First-principles data

| compound | symmetry | system | functional | result | experiment |
|---|---|---|---|---|---|
| neighborite (NaMgF3) | - | - | DFT-PBE | formation energy -3.2 eV per atom | formation enthalpy -1702 kJ/mol, or -3.527 eV/atom (powder, 298 K, precipitation calorimetry) |
| ScMnC2 | P4/nmm | - | DFT-r2SCAN | volume 11 Å³ per atom | - |
| spinel MnO2 | - | - | r2SCAN+U | largest atomic moment 2.70 μB; lead of parallel spins over the best other order 5.8 meV per magnetic atom | MnO2 (rutile, P42/mnm): ordered moment 2.34 μB (for Mn, neutron scattering) |
| PbLuAuSe3 | P-1 | - | rev-vdW-DF2 | formation energy -0.9 eV per atom | - |
| Rb3FeF5 | P4/mmm | transition: Néel | r2SCAN+U fit to orders | mean-field Néel temperature by the fit to orders 103 K; Curie-Weiss temperature by the fit to orders -106 K; magnon bandwidth by the fit to orders 13 meV; magnon speed by the fit to orders 6.0 km/s | - |
| wurtzite BeO | P63mc | - | PBEsol, fully quasi-harmonic | mean linear thermal expansion at 300 K in the full quasi-harmonic approximation by PBEsol 4.9 10⁻⁶/K | linear thermal expansion coefficient 6.8 10⁻⁶/K (298 to 573 K, ceramic of 2.80 g/cm3) |
| NaSrBi | Pnma | - | r2SCAN+rVV10 | volume 33 Å³ per atom | - |
| La5Cr3Tc3O18 | P3 | - | DFT-r2SCAN | net magnetic moment 0.0 μB per atom | - |
| Dy3HgC | Pm-3m | - | DFT-PBE | formation energy -0.4 eV per atom | - |
| BeSbF5 | P1 | - | r2SCAN+rVV10 | volume 14 Å³ per atom | - |
| Bi2ThO4F2 | I4_1/amd | - | DFT-HSE06 | calculated band gap 3.2 eV | - |
| fluorite ZrO2 | - | - | DFT-PBE | shear modulus 104 GPa; Young's modulus 272 GPa | Young's modulus 200 GPa (cubic, ceramic, 293 K); ZrO2 (monoclinic, P21/c): shear modulus 97 GPa (polycrystal, extrapolated to zero porosity) |
| Ga3V(OH)12 | P1 | - | DFT-HSE06 | calculated band gap 3.4 eV | - |
| KFe2Ni4Se2 | P4/mmm | - | DFT-PBE | largest atomic moment 2.95 μB; magnetisation 0.00 T; size of the spin polarisation at Fermi level 0.0 %; lead of parallel spins over the best other order -1 meV per magnetic atom | - |
| MgNiSi | Pnma | - | DFT-r2SCAN | energy given off on taking up O2 11.21 eV per molecule; mass that the first step takes up as O2 14.4 % | - |
| K4Ag6Se5 | Amm2 | - | DFT-PBE | net magnetic moment 0.0 μB per atom | - |